Q: What does r²SCAN give for MgGa2SnO6 (#2)?
A: The calculated lowest direct bandgap is 2.73 eV.

Q: What does r²SCAN+rVV10 give for BiRuO4 (Pna21)?
A: The calculated lowest direct bandgap is 0.73 eV.

Task: estimate the HSE result for ScMoF6 (#225).
Answer: calculated lowest direct bandgap 4.08 eV

Q: What does HSE give for K2Pt3TiI6Cl6 (#12)?
A: The calculated lowest direct bandgap is 1.36 eV and the calculated Eg (with SOC) is 1.27 eV.

Task: estimate the HSE result for Na4MgWO6 (#5).
Answer: calculated lowest direct bandgap 5.09 eV and calculated Eg (with SOC) 4.99 eV

Task: estimate the HSE result for NiSbAs (#9).
Answer: calculated lowest direct bandgap 1.11 eV and calculated Eg (with SOC) 0.78 eV

Q: What does HSE give for Li3VO4 (Pmn21)?
A: The calculated lowest direct bandgap is 5.81 eV.
When it is measured, the optical gap is 3.87 eV (single crystal, UV-visible transmission edge).

Task: estimate the r²SCAN result for CaZrO3 (calcium zirconium trioxide) (#63).
Answer: calculated lowest direct bandgap 3.70 eV

Q: What does r²SCAN+U+rVV10 give for FeGeF7 (#20)?
A: The calculated lowest direct bandgap is 3.14 eV.

Task: estimate the HSE result for Sr2FeRuO6 (#1).
Answer: calculated lowest direct bandgap 2.39 eV

Q: What does r²SCAN+U+rVV10 give for MoSeF9 (#173)?
A: The calculated lowest direct bandgap is 1.67 eV.

Task: estimate the r²SCANh result for NiSnO3 (nickel(II) stannate) (#148).
Answer: calculated lowest direct bandgap 3.18 eV, D_calc 6.80 g cm⁻³ and energy above the convex hull of competing phases 58 meV atom⁻¹